Simulation summary

We ran r2SCAN+rVV10 on monoclinic C6H18Br2N2Pd [C2/m, #12] and found that its cell volume per atom is 10 Å³/atom. We ran r²SCAN on Fe2Mn [C2/m] (+3% uniaxial strain along [010], other dimensions held) and found that its density of electronic states g(E) within roughly 0.4 eV on either side of the Fermi level is 0.948 states/eV per atom and its highest spin moment of any atom is 2.413 μB. When tetragonal MgCo4In3 [P4/mmm, #123] is calculated with MACE-MPA-0 (machine-learned potential), the incompressibility is 114 GPa. When Mg3Y4Ag [P4/mmm] (-1.5% biaxial strain in the (110) plane, other dimensions held) is calculated with r²SCAN, the mean nearest-neighbour distance is 3.186 Å, the shortest Ag nearest-neighbour distance is 3.131 Å and the largest Ag–ligand distance in the first coordination shell is 3.165 Å. We ran PET-OMat-S (machine-learned potential) on cubic Cu3IrCd8 [Pm-3m, #221] and found that its lowest q = 0 optical phonon frequency ν_opt (minus sign if imaginary) is 64.23 cm-1. We ran MACE-MPA-0 (machine-learned potential) on orthorhombic ordered In0.8Ga0.2As0.6P0.4 [Imm2, #44] and found that its heat of formation is 0.0 eV atom⁻¹. When monoclinic C6H6O4 [P21, #4] (under 4 GPa) is calculated with r2SCAN+D3(BJ), the theoretical direct band gap is 3.345 eV. We ran PBEsol on In3Ga2BSb6 [P3m1] (-2% biaxial strain in the (11-20) plane) and found that its E_strain is 7.756 meV per atom and its avg. in-plane stress (+ = tension) is -2.011 GPa. When orthorhombic Gd4SnPTe2 [Imma, #74] (C2/m ordering, 46% unlike pairs) is calculated with r²SCAN, the heat of formation is -1.5 eV atom⁻¹. We ran LDA on hexagonal SnSe [P63/mmc, #194] and found that its cell volume per atom is 26 Å³/atom. In the lab, SnSe (Fm-3m) shows a volume of 27.27 Å³/atom (diffraction). When orthorhombic SrTi2O4 [Cmcm, #63] is calculated with PBEsol, the density of electronic states g(E) within roughly 0.4 eV on either side of the Fermi level is 0.429 states/eV per atom. We ran PBEsol on hexagonal TlCoCl3 [P63/mmc, #194] (up-down-up-down spin configuration) and found that its highest spin moment of any atom is 2.243 μB, its relative energy vs. the run started with all spins parallel is 119.2 meV per Co atom and its density of electronic states g(E) within roughly 0.4 eV on either side of the Fermi level is 0.862 states/eV per atom. We ran r2SCAN+rVV10 on Sn5Ge3O8 [P4mm] (+1.5% biaxial strain in the (001) plane, other dimensions held) and found that its theoretical direct band gap is 0.892 eV. When D1a MoNi4 is calculated with SevenNet-0 (machine-learned potential), the C44 is 90.53 GPa, the ν (Hill average) is 0.381, the longitudinal sound speed in the polycrystalline material is 5.571 km s⁻¹, the transverse sound velocity v_t of the polycrystalline aggregate is 2.446 km s⁻¹ and the θ_D from the mean sound velocity is 362.0 K. We ran PBEsol on Mn2Co3Pt4Ni3 [P2/m] (+1.5% biaxial strain in the (001) plane) and found that its theoretical band gap E_g is 0.0 eV. When monoclinic La6BiSbO6 [Cm, #8] is calculated with MACE-MPA-0 (machine-learned potential), the lowest q = 0 optical phonon frequency ν_opt (minus sign if imaginary) is 48.01 cm-1. We ran PET-MAD-S 1.6 (machine-learned potential) on rhombohedral InSb [R3m, #160] (in the BiSb lattice) and found that its G_VRH is 9.59 GPa, its aggregate Young's modulus Y (VRH) is 24.52 GPa, its C11 is 36.22 GPa, its C12 is 14.15 GPa, its C13 is 9.90 GPa and its C33 is 28.31 GPa. When unstrained InSb (F-43m) is measured, the shear modulus is 23 GPa (isotropic average). When unstrained InSb (zincblende, F-43m) is measured, the Young's modulus is 61.9 GPa (isotropic polycrystal average). We ran r2SCAN+D3(BJ) on triclinic C5H5NS3 [P-1, #2] and found that its m_h* (harmonic average over directions) is 3.624 m₀. We ran r²SCAN on cubic Mn4FeRu3Ni4Ga4 [P-43m, #215] and found that its cell volume per atom is 12 Å³/atom. We ran PBEsol on rhombohedral Be2Cd3Se3Te2 [R3m, #160] and found that its cell volume per atom is 26 Å³/atom. When tetragonal Ta2VPd9 [P4/mmm, #123] is calculated with PBEsol, the cell volume per atom is 15 Å³/atom. When triclinic C18H12N4 [P-1, #2] (under 0.5 GPa) is calculated with r2SCAN+D3(BJ)-ATM, the average electron effective mass is 1.20 m₀. When Mn2W5 [C2/m] is calculated with PBEsol, the heat of formation is 0.1 eV atom⁻¹. We ran r2SCANh on C4H5NO3 [P212121] (at 3 GPa) and found that its theoretical direct band gap is 5.418 eV.